Crystal, Space group, Case, observed, Theory, Remark, Calculated bandgap [eV]
SnO (tin monoxide), "Pnma, orthorhombic", -, SnO (P4/nmm): band gap = 0.7 eV, rev-vdW-DF2, doubtful, 1.54
NbMoCN, "P3m1, trigonal", uniaxial strain ∥ [1-100]: +1%, -, PBEsol, -, 0.00
CdMg6Se3Te4, "R3m, rhombohedral", -, -, PBEsol, -, 1.18
simple cubic silicon, -, -, "Si (diamond cubic, Fd-3m): band gap = 1.1 eV", LDA, -, 0.00
3C-silicon carbide, "F-43m, cubic", at 12 GPa, "SiC (β, sphalerite, F-43m) at ambient pressure: band gap = 2.3 eV (298 K)", AM05, -, 1.18
In2Al4N5Sb, "P3m1, trigonal", at 3 GPa, -, SCAN, -, 0.00
ordered Mg0.25Zn0.75O, "Cm, monoclinic", uniaxial strain ∥ [001]: +3%, "Mg0.25Zn0.75O (alloy, P63mc): band gap = 3.83 eV (film, optical absorption)", PW91, -, 1.36
rhombohedral BiAlO3, R3c, +2% biaxial strain in the (0001) plane, -, PBE, -, 2.84
HgO, P3221, -1.5% biaxial strain in the (0001) plane, unstrained HgO (Pnma): band gap = 1.9 eV (powder), PBE+D3(BJ), -, 1.13
GeSSe, Cc, -, -, HSE03, -, 2.31
CoSi2 (cobalt disilicide), "P-3m1, trigonal", at 4 GPa, -, WC, -, 0.00
SrSnO3, Imma, -, "SrSnO3 (Pnma): band gap = 3.88 eV (powder, optical absorption edge)", LDA, -, 1.81
ZrGe2SiO8, "P1, triclinic", -, -, PBEsol, -, 4.18
SiS2-type beryllium bromide, -, -, -, PBE0@PBE, -, 7.28
Zr2Se3Te, Cm, "+1% biaxial strain in the (100) plane, other dimensions held", -, PBE+D3(BJ), -, 0.00
inverse perovskite Ti3AlN, -, under biaxial strain of +0.75% in the (001) plane, -, HSE03, -, 0.00
B3 aluminum phosphide, -, -, band gap = 2.45 eV (300 K), GW (G0W0@PBE), -, 2.34
rhombohedral KNbO3, R3m, -, -, GW (G0W0@PBE), -, 3.68
ordered WS1.5Se0.5, -, "atomically thin sheet, uniaxial strain εxx = +1%, x ∥ shortest lattice vector", -, GFN1-xTB (tight binding), -, 2.07
HgZn5S4Se2, "Cm, monoclinic", -, -, HSE06@PBE, -, 1.83
rhombohedral barium titanate, "R3m, rhombohedral", under biaxial strain of +1% in the (0001) plane, "unstrained BaTiO3 (perovskite, P4mm): band gap = 3.22 eV", GW (G0W0@LDA), -, 4.41
MgGeN2, R3m, -, "MgGeN2 (Pna21): band gap = 4.28 eV (film, optical transmittance)", r2SCAN, -, 0.62
AuInCl4, "C2/m, monoclinic", constrained to the AgInCl4 lattice, -, PBE+D3, -, 0.76
ordered In0.5Ga0.5P, "P-4m2, tetragonal", constrained to the InGaAs2 lattice, "unstrained In0.5Ga0.5P (alloy, F-43m): band gap = 1.9 eV (295 K)", HSEsol, -, 1.00